Within HSE, Rb$_{3}$Pt$_{2}$Sc$_{3}$S$_{10}$ in Cm is found to have a computed E$_{g}$ (direct) of 2.26 eV.
Within GGA-PBE, TiFeCoGa in F$\bar{4}$3m is found to have a ΔH$_{f}$ of -0.5 eV atom⁻¹.
Ba$_{2}$TiSi$_{2}$O$_{7}$Te in P4bm was studied in r²SCAN+U, where its ρ equals 4.89 g/cm3.
Ta$_{2}$O$_{3}$ in R$\bar{3}$ was studied in r²SCAN, where its net magnetization equals 0.0 μB/atom.
Within GGA-PBE, CsGaCl4 in I41/a is found to have a ΔH$_{f}$ of -1.6 eV atom⁻¹.
Within r²SCAN, GdBi2O4Cl in P4/mmm is found to have an elastic shear modulus of 38.3 GPa and a Young's modulus of 98 GPa.
Within r²SCAN, Li$_{4}$Sn in R$\bar{3}$m is found to have a net magnetization of 0.0 μB/atom.
SrFe$_{2}$O$_{4}$ in C2/m was studied in r²SCAN, where its largest site-resolved magnetic moment equals 3.46 μ_B, its magnetization equals 0.00 T and its energy by which FM order is favored over the best competing order equals -450 meV per magnetic atom.
Bi$_{2}$Fe$_{2}$Mo$_{2}$O$_{13}$ in P312 was studied in r²SCAN (remark: the magnetic order is undecided), where its energy by which FM order is favored over the best competing order equals -54 meV per magnetic atom.
MnSiO$_{3}$ clinopyroxene was studied in r²SCAN+U, where its largest site-resolved magnetic moment equals 4.23 μ_B, its magnetization equals 0.00 T and its energy by which FM order is favored over the best competing order equals -15 meV per magnetic atom.
SeOBr2 in I-4 was studied in r²SCAN+D4, where its ΔH$_{f}$ equals -0.3 eV atom⁻¹. Measurements on SeOBr2 (phase not stated) find a formation enthalpy of -140 kJ/mol, or -0.36275 eV/atom (298.15 K).
Within GGA-PBE, PbAl$_{2}$O$_{4}$ in Amm2 is found to have a cell volume per atom of 14 Å³ per atom. When PbAl2O4 (P1) is measured, the volume is 14.14 Å³/atom (diffraction).